Calculated properties

Compound  Symmetry  System  Theory  Remark  Result  experiment
NbS2F2  P-1  free-standing 2D crystal, 1-layer  HSE06+D3  -  computed minimum vertical band gap 2.961 eV  -
BiTe2Br4  P-1  free-standing 2D crystal, 2 layers thick  rVV10  -  computed minimum vertical band gap 0.748 eV  -
Na5Cl4Br  C2/m  -  HISS  -  computed minimum vertical band gap 6.392 eV  -
Ag2RaSiSe4  I222  -  MVS  -  computed minimum vertical band gap 1.507 eV  -
Rb2HOBr  P21/m  (010) surface, 8.8 Å film  mTASK  doubtful: the result may have an error that comes from the set-up or the analysis  computed minimum vertical band gap 4.821 eV  -
K2SbBr5  C2  -  HISS  -  computed minimum vertical band gap 2.444 eV; directionally averaged hole effective mass (harmonic mean) 0.866 m_e  -
GaAg2BO4(100)  I-4  t_film = 7.3 Å  HSE06 hybrid DFT  -  computed minimum vertical band gap 2.579 eV  -
ZnLiRbO2(100)  I-4m2  t_film = 3.5 Å  HISS  -  computed minimum vertical band gap 3.884 eV  -
TiZrO4(100)  P-421m  t_film = 4.7 Å  HSE06 hybrid DFT  -  computed minimum vertical band gap 5.329 eV  bulk TiZrO4 (alloy, Pbcn): band gap = 3.65 eV (diffuse reflectance at room temperature)
YWN3  Pmc21  -  HSE06 hybrid DFT  -  computed minimum vertical band gap 3.038 eV  -
ZnGeN2(110)  I-42d  t_film = 8.0 Å  HSE06 hybrid DFT  -  computed minimum vertical band gap 2.699 eV  bulk ZnGeN2 (orthorhombic, Pna21): band gap = 3.3 eV
Ti2Bi2O7(110)  C2/m  t_film = 5.6 Å  HSE06 hybrid DFT  -  computed minimum vertical band gap 3.882 eV  bulk Ti2Bi2O7 (Fd-3m): band gap = 2.9 eV (powder)
CaHfV2O8  I-4m2  (100) surface, 7.0 Å film  PBEsol+U  -  computed minimum vertical band gap 3.184 eV  -
Ag2SeO4  Fddd  -  HISS  -  computed minimum vertical band gap 3.478 eV  -
CsNaPH  P3m1  (11-20) surface, 20.3 Å film  HSE06 hybrid DFT  -  computed minimum vertical band gap 1.673 eV  -
SnMg2SiP4(100)  I-4  t_film = 8.7 Å  r2SCAN meta-GGA  -  computed minimum vertical band gap 1.341 eV  -